Calculated properties

We ran r²SCAN on orthorhombic CaZn2O3 (space group Immm) and found that its total magnetic moment per atom is 0.00 μB/atom.
We ran r2SCAN+rVV10 on rhombohedral GeSb3S6 (space group R3) and found that its crystal density is 3.89 g/cm3, its energy relative to competing phases is 122 meV atom⁻¹, its cohesive energy Ec is 3.30 eV per atom and its total DOS at the Fermi energy is 0.27 per eV per atom.
We ran r²SCAN on rhombohedral Sb2AsTe (space group R-3m) and found that its crystal density is 6.68 g/cm3, its energy relative to competing phases is 119 meV atom⁻¹, its cohesive energy Ec is 2.48 eV per atom and its total DOS at the Fermi energy is 0.64 per eV per atom.
We ran r²SCAN on rhombohedral Ba6In2O (space group R-3) and found that its formation energy is -0.91 eV per atom.
We ran r2SCAN+U on trigonal KNiIO6 (potassium nickel(IV) periodate) (space group P312) and found that its total magnetic moment per atom is 0.00 μB/atom.
We ran r2SCAN, from the optical spectrum on Sb4AsSe7 (space group P-3m1) and found that its Drude plasma energy ħω_p is 2.24 eV.
When kyawthuite (bismuth antimonate) is calculated with HSE, the atomic volume is 13.2 Å^3/atom. As measured, it has a volume of 12.86 Å³/atom (293 K, diffraction).
We ran r2SCAN+DMFT at 600 K with a fixed double counting on Co3Ni13 (space group Amm2) and found that its resistivity change with the assumed scattering rate scaled by 0.1 is 25 %, its DMFT-calculated S²/ρ in the PM phase at 600 K is 0.1 μW/(cm K²) and its electronic contribution to the thermal conductivity of the paramagnetic phase at 600 K (DMFT) is 38.1 W m-1 K-1.
When tetragonal Ag4SnSe5 (space group I4/m) is calculated with HSE06 with spin-orbit coupling, the HSE06+SOC band gap is 0.00 eV and the topological energy gap from the HSE06 hybrid functional is 0.00 eV.
When rhombohedral LiLa2FeO6 (space group R-3) is calculated with r²SCAN, the total magnetic moment per atom is 0.00 μB/atom.
When Zn2AlO2N (space group Cmc21) is calculated with r²SCAN, the formation energy is -1.69 eV per atom.
When monoclinic Cd4SiSe6 (space group Cc) is calculated with r2SCAN's bands fitted to HSE06's (with spin-orbit coupling), the Eg used (HSE06+SOC) is 1.73 eV.
We ran r2SCAN's bands fitted to HSE06's (with spin-orbit coupling) on sulvanite-type copper niobium selenide and found that its Eg used (HSE06+SOC) is 2.13 eV.
When tetragonal ScHf4N4 (space group I4/m) is calculated with Eliashberg theory (on r2SCAN's linear response, with PBEsol's spin-orbit correction), the superconducting coherence length in the clean limit is 57 nm, the λ⟨ω²⟩ (r2SCAN, with any SOC correction) is 1137 meV² and the logarithmic average phonon frequency ω_log in r2SCAN, including any spin-orbit correction is 29.1 meV.
We ran Boltzmann equation in r2SCAN+U on monoclinic Ti2VO4 (space group C2/m) (temperature: 300) (remark: without scattering by spins) and found that its directionally averaged κL at room temperature (BTE, r2SCAN+U) is 18.97 W m-1 K-1, its lattice thermal conductivity along the least conductive direction at room temperature (r2SCAN+U) is 13.92 W m-1 K-1 and its lattice thermal conductivity anisotropy κ_max/κ_min at room temperature (r2SCAN+U) is 1.59.
We ran r²SCAN on Zr3SiN (space group Cmcm) and found that its root-mean-square Fermi speed ⟨v_F²⟩^(1/2) is 3.95 10⁵ m/s, its ωp (E ∥ a) is 4.37 eV, its plasma frequency along the b axis is 2.18 eV and its c-axis plasma frequency is 2.77 eV.